Simulation summary

4H-ZnS (+2.4% biaxial strain in the (0001) plane) was studied in PET-OMat-S (machine-learned potential), where its volume equals 20.9 Å³ per atom. Experiment gives unstrained ZnS (4-layer polytype, P63mc) a volume of 19.81 Å³/atom (diffraction).
Within HISS, zircon ScVO4 (at 6 GPa) is found to have a volume of 11.2 Å³ per atom. In the lab, ScVO4 (I41/amd) at ambient pressure shows a volume of 11.72 Å³/atom (diffraction).
Within DFT (r2SCAN), CsRbH2I4 in I422 is found to have a volume of 40.8 Å³ per atom.
Within PET-MAD-S 1.6 (machine-learned potential), In5Sb3Te3 in Pmm2 is found to have a volume of 36.4 Å³ per atom.
Within optB88-vdW, LiBiS in P21/m is found to have a volume of 25.7 Å³ per atom.
Within HISS, MnSnBr6 in R-3 is found to have a volume of 28.8 Å³ per atom.
Within DFT-LDA, SnTaNbO6 in Cm is found to have a volume of 13.9 Å³ per atom.
Within SevenNet-0 (machine-learned potential), WAuSe4 in P2/m (remark: doubtful: it relaxed to a cell whose proportions differ from the given one's by over 8%) is found to have a volume of 23.7 Å³ per atom.
Within DFT (r2SCAN), ZrAgAl in P-6m2 is found to have a volume of 18.6 Å³ per atom.
Zr2CoNi in P2_1/m was studied in MACE-MPA-0 (machine-learned potential), where its volume equals 16.6 Å³ per atom.
Within PET-MAD-S 1.6 (machine-learned potential), Cs2Na2Mg4SbAs3 in I4mm is found to have a volume of 30.3 Å³ per atom.
Within DFT (r2SCAN), AgCu2PS4 in I-42m is found to have a volume of 18.4 Å³ per atom.